First-principles data

According to HSE06+D3, CdMoTeO6 [P-421m] (remark: D3 may have made this false) has a volume of 14 Å³ per atom. Experiment gives it a volume of 14.07 Å³/atom (293 K, diffraction).

According to r2SCANh, rhombohedral LaAlO3 [R-3c] has a volume of 11 Å³ per atom. In experiments on it, the volume is 11.05 Å³/atom (diffraction).

At the LAK level, pyrophanite (MnTiO3) [R-3] shows a volume of 11 Å³ per atom. Experimentally, MnTiO3 (R-3) has a volume of 10.89 Å³/atom (diffraction).

According to revPBE+D3, monoclinic B4C [Cm] has a volume of 7 Å³ per atom.

According to PBE, ErCl3 [C2/m] has a volume of 35 Å³ per atom.

According to BLYP, α-BiB3O6 [C2] (remark: it relaxed far from the starting structure) has a volume of 13 Å³ per atom. In experiments on BiB3O6 (C2), the volume is 11.13 Å³/atom (diffraction).

According to PBE, cubic DyNiSb [F-43m] has a volume of 21 Å³ per atom. In the lab, it shows a volume of 20.92 Å³/atom (diffraction).

At the BEEF-vdW level, orthorhombic NaSc(SeO3)2 [Pnma] shows a volume of 15 Å³ per atom. Experimentally, it has a volume of 14.24 Å³/atom (298 K, diffraction).

According to HSE06+D3, orthorhombic SmScO3 [Pnma] has a volume of 12 Å³ per atom. In experiments on it, the volume is 12.70 Å³/atom (diffraction).

At the rVV10 level, Fe2P-type Pt2Ge shows a volume of 16 Å³ per atom.

According to vdW-DF3-opt2, monoclinic TaCl4 [C2/m] has a volume of 24 Å³ per atom. In the lab, it shows a volume of 24.57 Å³/atom (diffraction).

At the r2SCAN+rVV10 level, monoclinic KCu3S2 [C2/m] shows a volume of 17 Å³ per atom. As measured, it has a volume of 18.23 Å³/atom (diffraction).